DFT results

B2 RhAl in Pm-3m by DFT-PBEsol -> cell volume per atom 13.2 Å³/atom
orthorhombic tridymite (silica) in No. 20 by PET-MAD-S 1.6+D3(BJ) (machine-learned potential) -> cell volume per atom 14.4 Å³/atom [experiment: volume = 15.08 Å³/atom (diffraction)]
monoclinic ordered W0.5Mo0.5S2 in No. 12, at 6 GPa by GFN1-xTB (tight binding) -> cell volume per atom 16.0 Å³/atom
trigonal copper indium telluride (CuInTe2) in No. 156 by DFT-PBEsol -> cell volume per atom 29.6 Å³/atom [experiment: CuInTe2 (I-42d): volume = 29.33 Å³/atom (diffraction)]
orthorhombic Al2Ga2InSb5 in No. 44 by DFT-PBE -> cell volume per atom 31.3 Å³/atom
monoclinic BeSrS4 in No. 14 by DFT-PBE -> cell volume per atom 23.3 Å³/atom
hexagonal SnGe2 in No. 187, biaxially strained by -1% in the (0001) plane by DFT-PBE -> cell volume per atom 27.4 Å³/atom
In2Ga2PAs2Sb in Pmm2, +1.6% uniaxial strain along [001] by PET-OMat-S (machine-learned potential) -> cell volume per atom 27.5 Å³/atom
Mo3WS8 in Imm2, +0.5% uniaxial strain along [100] by DFT (LDA) -> cell volume per atom 16.9 Å³/atom
Y2ScIn3N6 in C2, +0.8% uniaxial strain along [001] by PET-MAD-S 1.6 (machine-learned potential) -> cell volume per atom 13.1 Å³/atom
CCTO (calcium copper titanate), biaxially strained by -0.75% in the (111) plane by DFT-PBEsol -> cell volume per atom 9.9 Å³/atom [experiment: unstrained CaCu3Ti4O12 (Im-3): volume = 10.09 Å³/atom (diffraction)]
orthorhombic Zn3CdS2Te2 in No. 35, biaxially strained by +2% in the (010) plane by PBE+D3 -> cell volume per atom 26.4 Å³/atom
GaAl4As5 in Cm, -2% uniaxial strain along [001] by GFN1-xTB (tight binding) -> cell volume per atom 21.9 Å³/atom
RbK5Cl6 in C2/m, +0.75% biaxial strain in the (100) plane by DFT-PBEsol -> cell volume per atom 31.5 Å³/atom
NbWMo2Se8 in P3m1, at 6 GPa by PBE+D3(BJ) -> cell volume per atom 18.4 Å³/atom
trigonal CdMgSTe in No. 156 by DFT-r2SCAN -> cell volume per atom 29.1 Å³/atom